Simulation summary

[LDA] Hf2Al3 [Fdd2] (remark: doubtful: it includes the strain energy of another functional's geometry): formation energy per atom = -0.43 eV/atom
[GLLB-SC] monoclinic Cd4ClIP6 [C2]: orientationally averaged effective hole mass (harmonic average) = 0.576 m_e
[PET-OMat-S (machine-learned potential)] L12 Fe3Pt: mean atomic volume = 13.1 Å³/atom; vs expt.: volume = 12.97 Å³/atom (diffraction)
[PBEsol+D3(BJ)] monoclinic CaGeLi2O3S [Cm], Ge-site Sb, on 1 of 4 sublattice sites: net spin magnetic moment per cell = 1 Bohr magnetons, highest spin magnetic moment among all atomic sites = 0.173 Bohr magnetons
[LAK] orthorhombic NbO5V (100) [Pmn2_1], 3.7 Å thick layer: conduction band minimum below the vacuum level = 4.60 eV
[PBEsol] monoclinic Au2Cu (001) [C2/c], 9.1 Å thick layer: computed bandgap = 0.00 eV
[PBE0@PBE] monoclinic NbO4Y (010) [P2/c], 10.8 Å thick layer: E_vac − E_VBM = 8.65 eV
[PBEsol] AgTaS3 [Cmcm]: density of states within about 0.4 eV of the Fermi energy = 0.073 states/eV per atom
[PBEsol] CsCl-type CsBr [Pm-3m], (110) surface, 18.0 Å film: average nearest-neighbour interatomic distance = 3.648 Å, vertical distance between the film's topmost and bottommost nuclei = 14.96 Å, shortest nearest-neighbor distance = 3.623 Å
[r2SCAN] hexagonal AlTa (11-20) [P-6m2], 5.9 Å thick layer: density of states within about 0.2 eV of the Fermi energy = 0.639 states/eV per atom
[SCAN] trigonal MoPRu [P31m] (remark: doubtful): density of states within about 0.4 eV of the Fermi energy = 0.738 states/eV per atom
[PBEsol] hexagonal HfN (10-10) [P6_3/mmc], 10.8 Å thick layer: average nearest-neighbour interatomic distance = 2.210 Å, vertical distance between the film's topmost and bottommost nuclei = 9.506 Å, shortest nearest-neighbor distance = 2.166 Å